## NiPtRh2O6 (R3, rhombohedral)
r²SCAN+U results
E_form: -0.94 eV atom⁻¹

## Li2SrIr3 (P6/mmm, hexagonal)
DFT-r2SCAN results
calculated band gap: 0.00 eV

## Cs3HSe2O8 phase III
DFT-HSE06 results
calculated smallest valence-to-conduction band separation at the same k-point: 6.16 eV

## PbNdO2I (Cmcm, orthorhombic)
DFT-PBE results
calculated density: 7.11 g/cc
decomposition energy (negative if stable): 66 meV/atom

## WMoI2Br4 (Pmma)
r²SCAN+U results
calculated density: 4.94 g/cc

## Cs2AgNiF6 (Pmc21, orthorhombic)
r²SCAN+U results
calculated smallest valence-to-conduction band separation at the same k-point: 0.79 eV

## Co2Mn3O8 (R3m, rhombohedral)
r²SCAN+U results
calculated smallest valence-to-conduction band separation at the same k-point: 1.17 eV

## β-SbO2 (C2/c), no spin
DFT-r2SCAN results
bulk modulus B0: 103 GPa
experimental value: SbO2 (C2/c): bulk modulus 105 GPa (powder, 296 K, synchrotron XRD in a diamond anvil cell)

## Gd2MnFeC4 (Pm)
DFT-r2SCAN results
E_form: -0.27 eV atom⁻¹

## AgBSeS (I212121)
r²SCANh results
calculated band gap: 2.74 eV

## TiBr3 (P-1, triclinic)
constrained RPA (on r²SCAN's bands without spin) results
JH (cRPA, frontier d bands): 0.40 eV
energy needed to transfer an electron from one ion to another, normalized by its orbitals' broadening from hopping: 3.07
U_cRPA/W for the frontier d states: 4.70
U_cRPA (frontier d bands): 3.6 eV

## Co3V2O7(OH)2 (P-3m1, trigonal)
r²SCAN+U results
E_form: -1.73 eV atom⁻¹

## (ClO2F)(ClF3) (P1, triclinic)
diffusion Monte Carlo on cohesion (with LDA's fixed nodes, against r²SCAN+rVV10) results
DMC correction to the cohesive energy: -0.29 eV atom⁻¹

## RbK5S3 (Imm2, orthorhombic)
DFT-r2SCAN results
net spin moment: 0.00 μ_B/atom

## TlCuOF (I212121)
r²SCAN+rVV10 results
V/N: 15.4 Å³/atom

## Zr2NiGa8 (P4/mmm, tetragonal)
DFT-r2SCAN results
bulk modulus B0: 109 GPa